PET-OMAD-S (machine-learned potential) predicts that tetragonal Ru3TaTi2 in P4/mmm, no. 123 has an elastic modulus C44 of 89.88 GPa, a Poisson's ratio (Hill) of 0.320, a polycrystalline longitudinal sound velocity of 5.546 km s⁻¹, a speed of sound (shear waves, polycrystal) of 2.852 km s⁻¹ and a Debye temperature derived from elastic moduli of 389.2 K.

GGA-PBEsol predicts that marcasite-type iron diphosphide in Pnnm, no. 58 has a theoretical E_g (direct) of 0.682 eV.

GGA-PBEsol predicts that rutile-type ruthenium dioxide (+2.4% biaxial strain in the (001) plane) has a volume per atom of 11 A^3/atom. Experimentally, unstrained RuO2 (P42/mnm) has a volume of 10.46 Å³/atom (diffraction).

PBE+D3(BJ) gives trigonal ordered Ti0.5Hf0.5S2 in P3m1, no. 156 a volume per atom of 20 A^3/atom.

r2SCAN meta-GGA predicts that PdAl in R-3m has a compression modulus of 157 GPa.

r2SCAN meta-GGA gives tetragonal ordered Hf0.5Zr0.5N in P4/mmm, no. 123 (-2% biaxial strain in the (001) plane) a theoretical energy band gap of 0.0 eV.

GGA-PBEsol gives Te2Nb2O9 in Fdd2 a theoretical E_g (direct) of 2.967 eV.

vdW-DF-cx predicts that cubic gold in Im-3m, no. 229 has a DOS near E_F (about ±0.2 eV) of 0.283 states/eV per atom and a mean magnitude of the group velocity on the Fermi surface of 14.04 10⁵ m/s.

GGA-PBE gives rock-salt SiC in Fm-3m a theoretical density of 3.989 g/cc, an average nearest-neighbor distance of 2.028 angstrom, a lattice parameter a of 4.057 angstrom and a shortest Si nearest-neighbor distance of 2.028 angstrom. Experiment gives SiC (4-layer polytype, P63mc) a density of 3.19 g/cm³ (ceramic, sintered, mixed 4H/6H, powder with 0.22 wt% O).

GGA-PBEsol gives tetragonal O8ScSi2Ta in I-4m2, no. 119 (+1.5% biaxial strain in the (110) plane, other dimensions held) a lowest ω_opt(Γ) (< 0 if imaginary) of 153.6 cm^-1, a mean high-frequency relative permittivity of 4.440 and a static refractive index n(0) averaged over directions of 2.107.

GGA-PBEsol predicts that Hf2Au in I4/mmm has a theoretical density of 15.54 g/cc, an average nearest-neighbor distance of 2.935 angstrom, a lattice parameter a of 3.206 angstrom, a c-axis length of 11.52 angstrom and an average of the 12 shortest interatomic distances from the Au site of 3.026 angstrom. In experiments on it, a = 3.231, c = 11.606 Å (C11b).

PBE+D3(BJ) gives monoclinic MoS3SeW in Cm, no. 8 (-3% biaxial strain in the (100) plane) a harmonic average of the effective mass of holes over crystal directions of 0.950 mₑ, an E_strain of 30.02 meV atom⁻¹ and a half-trace of the in-plane stress tensor (compression negative) of -9.252 GPa.

GW (G0W0@PBE) gives trigonal AlInN3Sc in P3m1, no. 156 (-1% biaxial strain in the (0001) plane) a theoretical energy band gap of 2.8 eV.

GGA-PBE predicts that InGa2P3 in Imm2 has a volume per atom of 23 A^3/atom.

PBE+D3 gives SnSiO4 in Cmmm (+1% uniaxial strain along [100]) a volume per atom of 10 A^3/atom.

r2SCAN meta-GGA gives cubic Cd3Lu in Fm-3m, no. 225 (at 3 GPa) a lattice parameter a of 6.969 angstrom, a theoretical density of 10.05 g/cc, an average nearest-neighbor distance of 3.018 angstrom and an average of the 8 shortest interatomic distances from the Lu site of 3.018 angstrom.

GGA-PBEsol gives tetragonal Ba2S4Zr in I4/mmm, no. 139 (-0.5% biaxial strain in the (001) plane) a lowest ω_opt(Γ) (< 0 if imaginary) of -30.32 cm^-1.

PET-OMat-S (machine-learned potential) predicts that orthorhombic Ag3Cu2NiSn2 in Pmm2, no. 25 (-1.5% biaxial strain in the (010) plane) has a volume per atom of 17 A^3/atom.

PET-MAD-S 1.6 (machine-learned potential) predicts that beta-germanium nitride in P6_3/m, no. 176 has a total-energy difference E − E_I-43d of -61.08 meV atom⁻¹.

PET-OMAD-S (machine-learned potential) gives alpha-tin in Fd-3m, no. 227 (at 6 GPa) a volume per atom of 31 A^3/atom. When Sn (Fd-3m) at ambient pressure is measured, the volume is 34.19 Å³/atom (diffraction).

GGA-PBE gives trigonal Cu6Se5Te in P3m1, no. 156 (-1% biaxial strain in the (0001) plane) an E_strain of 1.511 meV atom⁻¹ and a half-trace of the in-plane stress tensor (compression negative) of -1.109 GPa.

GGA-PBE predicts that orthorhombic ordered NiGe0.5Si0.5 in Pmc2_1, no. 26 (-1% biaxial strain in the (010) plane) has a volume per atom of 13 A^3/atom.

GGA-PBEsol predicts that tetragonal Ba2O6TiZr in I4/mmm, no. 139 (on the lattice of Pb2ZrTiO6) has a theoretical E_g (direct) of 2.316 eV.

PET-OMAD-S (machine-learned potential) predicts that tetragonal ordered PbS0.2Te0.8 in I4/mmm, no. 139 (+1.5% uniaxial strain along [100]) has a volume per atom of 32 A^3/atom.

GGA-PBEsol gives Hf3WO8 in Pmmm a theoretical density of 11.31 g/cc, an average nearest-neighbor distance of 2.149 angstrom, a lattice parameter a of 3.538 angstrom, a cell length b of 4.960 angstrom, a c-axis length of 7.088 angstrom and an average of the 8 shortest interatomic distances from the W site of 2.135 angstrom.

PW91 predicts that orthorhombic ordered TaGa0.5Al0.5 in Pmmm, no. 47 (-2.25% biaxial strain in the (001) plane) has a DOS near E_F (about ±0.2 eV) of 0.398 states/eV per atom and a mean magnitude of the group velocity on the Fermi surface of 5.714 10⁵ m/s.

rigid-ion Morse (force field) gives GeSi2O6 in C2 (+1.5% shear strain between [010] and [100]) a lowest ω_opt(Γ) (< 0 if imaginary) of 137.6 cm^-1.

GGA-PBEsol predicts that trigonal Bi2CaCu2 in P-3m1, no. 164 has a DOS near E_F (about ±0.2 eV) of 0.365 states/eV per atom.

LAK predicts that orthorhombic CrMoN2 in Pmm2, no. 25 has a DOS near E_F (about ±0.2 eV) of 0.633 states/eV per atom and a mean magnitude of the group velocity on the Fermi surface of 3.558 10⁵ m/s.

rev-vdW-DF2 predicts that trigonal Al4As3B2N3 in P3m1, no. 156 has a volume per atom of 14 A^3/atom.

r2SCAN meta-GGA gives orthorhombic IrO4Ru in Cmmm, no. 65 an enthalpy of formation of -1.1 eV atom⁻¹.

GGA-PBE predicts that rhombohedral cadmium sulfide in R3m, no. 160 (started as R3m (form 2)) has a theoretical energy band gap of 1.1 eV. In experiments on CdS (phase not stated), the band gap is 2.43 eV (298 K, direct, bulk value).